r2SCAN+rVV10 run on Cs₂Cr₃S₄ (Cm) finished: theoretical E_gap = 0.86 eV
PBE run on Tl₂WO₄ (thallous tungstate) (C2/m) finished: E_form = -1.66 eV per atom [measured: Tl2WO4 (phase not stated): formation enthalpy = -1.716 eV/atom (298 K)]
r2SCAN run on NaCuMnS₂ (Fdd2) finished: cell volume per atom = 19.3 Å³ per atom
r2SCAN+rVV10 run on Cs₂Zn₃TeS₃ (C2) finished: cell volume per atom = 27.6 Å³ per atom
r2SCAN+U run on LiCo2O4 (Imma) finished: crystal density = 4.95 g/cm^3
r2SCAN run on AuCd (P4/m), without spin polarization finished: crystal density = 13.63 g/cm^3, cohesive energy per atom = 2.46 eV per atom, N(EF) = 0.22 per eV per atom [measured: AuCd (trigonal, P31m): density = 14.02 g/cm³ (298 K, X-ray density, X-ray diffraction)]
r2SCAN+U fit to orders run on Fe₂O₃ (iron sesquioxide) (C2/m), transition: Curie finished: mean-field TC from exchange constants fitted to the energies of magnetic configurations = 793 K, θCW (fit to energies of magnetic configurations) = -1363 K [measured: Fe2O3 (hematite, R-3c): Curie-Weiss temperature = -2000 K]
r2SCAN run on SrLa₃Al₈ (P3m1) finished: cell volume per atom = 22.7 Å³ per atom
r2SCAN+U run on Be₂AuCrO₄ (R3̄m) finished: theoretical minimum direct band gap = 1.65 eV
r2SCAN run on OsAsTe (P2₁/c), without spin polarization finished: crystal density = 10.83 g/cm^3, cohesive energy per atom = 4.55 eV per atom [measured: OsAsTe (arsenopyrite type, P21/c): density = 10.99 g/cm³ (298 K, X-ray density)]
PBE run on D03 Fe₃Co finished: E_form = -0.04 eV per atom
PBE run on Li₄NiWO₆ (C2) finished: net magnetic moment μ = 0.17 μ_B/atom
r2SCAN run on FePt₅Ga₂ (Cmmm) finished: net magnetic moment μ = 0.00 μ_B/atom
r2SCAN run on NaAlP₂ (I4̄m2) finished: crystal density = 2.40 g/cm^3, energy relative to the most stable decomposition products = 276 meV/atom, cohesive energy per atom = 3.21 eV per atom, N(EF) = 0.12 per eV per atom
r2SCAN run on Mg₃Be₂Si₅N₁₀ (P1) finished: crystal density = 3.19 g/cm^3, cohesive energy per atom = 5.51 eV per atom
HSEsol run on RbSn₂Br₅ (I4/mcm) finished: theoretical minimum direct band gap = 3.21 eV, theoretical band gap including spin-orbit coupling = 2.89 eV, crystal density = 4.69 g/cm^3, energy relative to the most stable decomposition products = -15 meV/atom [measured: optical gap = 3.2 eV (powder, optical spectroscopy), band gap = 3.08 eV (powder, diffuse reflectance)]